DFT results

| Crystal | Space group | System | Theory | Remark | Static k value | expt. |
|---|---|---|---|---|---|---|
| UBi2O6 | P-3m1, trigonal | ε_biax = +0.5% in the (0001) plane | DFT (r2SCAN) | - | 46.6 | - |
| otavite (CdCO3) | R-3c | - | DFT-PBEsol | - | 10.1 | - |
| Rb3NbO8 | I-42m, tetragonal | same cell size and shape as K3NbO8 | DFT-PBEsol | - | 8.0 | - |
| NaAlSe2 | I-42d | - | DFT-PBEsol | - | 8.5 | - |
| Mg2AgAlTe4 | I-42m, tetragonal | - | DFT-PBEsol | - | 9.1 | - |
| RbMg4Sb3 | P4/mmm, tetragonal | - | r2SCAN+D4 | - | 13.5 | - |
| CuAlSiTe4 | I-4, tetragonal | - | DFT-PBEsol | doubtful | 12.5 | - |
| HfSiO4 | F-43m | - | DFT-PBEsol | - | 3.9 | HfSiO4 (I41/amd): static permittivity = 9.71 (powder, LCR meter at 1 MHz) |
| C12H30I4N2 | C2/m, monoclinic | under 1.5 GPa | DFT-PBEsol | - | 6.9 | - |
| CdMg3O4 | Pmm2 | - | DFT-PBEsol | - | 7.0 | - |
| GeSiO4 | C2221, orthorhombic | ε_biax = +1.5% in the (010) plane | DFT-PBEsol | - | 4.7 | - |
| NaRhS2 | R-3m, rhombohedral | - | DFT-PBEsol | doubtful | 14.9 | - |
| Li2SiO3 | Cmc21, orthorhombic | uniaxial [010] strain of +1.2% | DFT-PBEsol | - | 6.4 | unstrained Li2SiO3 (Cmc21): static permittivity = 6.7 (1 kHz to 10 MHz) |
| Ge3ZrO8 | P-42m, tetragonal | - | DFT-PBEsol | doubtful | 28.6 | - |
| Y3NbO7 | Pnma, orthorhombic | - | DFT-PBEsol | - | 25.3 | - |
| MgTe | F-43m | - | DFT-PBEsol | - | 7.9 | MgTe (β, wurtzite, P63mc): static permittivity = 6.1 |
| BaCaAsBr | R-3m, rhombohedral | - | DFT-PBEsol | - | 11.7 | - |
| Ba2Si3O8 | P21, monoclinic | ε_biax = +1.5% in the (001) plane, all other strains zero | DFT (r2SCAN) | - | 9.4 | unstrained Ba2Si3O8 (P21/c): static permittivity = 8.2 (polycrystal, 98.6% dense, Hakki-Coleman resonator) |
| CaPtO3 | P63mc, hexagonal | - | DFT-PBEsol | - | 12.3 | - |
| Li5PTe | P4/mmm | - | DFT-PBEsol | - | 22.1 | - |
| C4H4I2ZnN2 | C2/c, monoclinic | - | r2SCAN+D3(BJ) | - | 7.1 | - |
| Ruddlesden-Popper Sr2TiO4 | I4/mmm | +3% uniaxial strain along [110] | DFT-PBEsol | - | 197.0 | unstrained Sr2TiO4 (tetragonal Ruddlesden-Popper n=1, I4/mmm): static permittivity = 39.41 (ceramic, Hakki-Coleman dielectric resonator) |
| BeCdSeTe | P3m1, trigonal | - | DFT-PBEsol | doubtful | 9.6 | - |
| NaCl | - | - | DFT-PBEsol | - | 6.0 | static permittivity = 5.9 |
| GaP | R-3m, rhombohedral | +3% shear deformation between [11-20] and [1-100] | DFT-PBEsol | doubtful | 13.9 | unstrained GaP (zinc blende, F-43m): static permittivity = 11.11 (300 K) |
| Cs2InBr5 | P4/mmm, tetragonal | - | DFT-PBEsol | - | 8.8 | - |
| cubic Na3SbSe4 | I-43m, cubic | under 4.5 GPa | DFT-PBEsol | doubtful | 12.3 | - |
| AgF2H | R-3m, rhombohedral | - | DFT-PBEsol | - | 7.2 | - |
| Cs3RbCl4 | Im-3m | - | DFT-PBEsol | - | 9.3 | - |
| Rb2SiH6 | Fm-3m, cubic | - | DFT-PBEsol | - | 5.9 | - |
| KTlO | C2/m, monoclinic | uniaxial [010] strain of -2.4% | DFT-PBEsol | - | 10.1 | - |
| BeZnSeTe | Pmm2, orthorhombic | ε_biax = -3% in the (010) plane | DFT (r2SCAN) | - | 9.0 | - |